{"formula": "KIrTe2", "sg": "P6_3/mmc", "xc": "PBEsol", "remark": "doubtful: two programs disagree under PBEsol", "formation energy [eV per atom]": -0.49}
{"formula": "Hf3S2SeTe3", "sg": "R3", "xc": "LDA", "density of states within about 0.2 eV of the Fermi level [states/eV per atom]": 0.192}
{"formula": "MnPd5P", "sg": "P4/mmm", "case": "in the unit cell of MnNi5P", "xc": "r2SCAN", "lowest optical phonon at the zone centre (negative if imaginary) [cm⁻¹]": 143.0}
{"formula": "Sr2AuAs", "sg": "R3m", "xc": "SCAN0", "theoretical band gap [eV]": 1.44}
{"formula": "BaCdO2", "sg": "P3_121", "xc": "BEEF-vdW", "elastic constant C33 [GPa]": 85.68, "elastic constant C44 [GPa]": 15.86, "Poisson's ratio (Hill average)": 0.375, "longitudinal speed of sound in a polycrystal [km/s]": 3.921, "transverse speed of sound in a polycrystal [km/s]": 1.756, "elastic Debye temperature [K]": 214.8}
{"formula": "HfIn", "sg": "P4/nmm", "xc": "SevenNet-0 (machine-learned potential)", "remark": "doubtful: it relaxed to a cell whose proportions differ from the given one's by over 8%", "volume [Å³ per atom]": 23.4}
{"formula": "Bi2Se2Te", "sg": "I4/mmm", "xc": "SG4", "volume [Å³ per atom]": 29.0, "experiment": "Bi2Se2Te (R-3m): volume = 29.43 Å³/atom (diffraction)"}
{"formula": "ZrMnCo3Cu", "sg": "R3m", "xc": "r2SCAN", "remark": "doubtful", "highest zone-centre vibration of the computed cell [cm⁻¹]": 354.1, "energy of mixing from ZrCo4Cu and ZrMn4Cu in the F-43m structure [meV/atom]": -135.3}